First-principles data

At the HSE06 level, Bi2Te (P-3m1) shows a volume of 35 Å³/atom. At the r2SCAN level, TlSc$_{3}$N$_{2}$ (P6$_{3}$/mmc) shows a volume of 15 Å³/atom. According to r2SCAN, Sc$_{4}$C$_{2}$S (R$\bar{3}$m) has a volume of 16 Å³/atom. According to r²SCAN+U, Mn$_{3}$(SeO$_{3}$)$_{4}$ (P2$_{1}$/c) has a volume of 13 Å³/atom. According to r2SCAN, SrAu$_{2}$Ga$_{2}$ (P4/nmm) has a volume of 21 Å³/atom. At the r²SCAN+rVV10 level, CsTh$_{3}$Te$_{6}$ (P$\bar{3}$1m) shows a volume of 49 Å³/atom. According to r2SCAN, YBiO$_{4}$ (P2/c) has a volume of 13 Å³/atom. At the r2SCAN level, BaFeF$_{4}$ (Cmc2$_{1}$) shows a volume of 15 Å³/atom. In experiments on it, the volume is 15.33 Å³/atom (diffraction).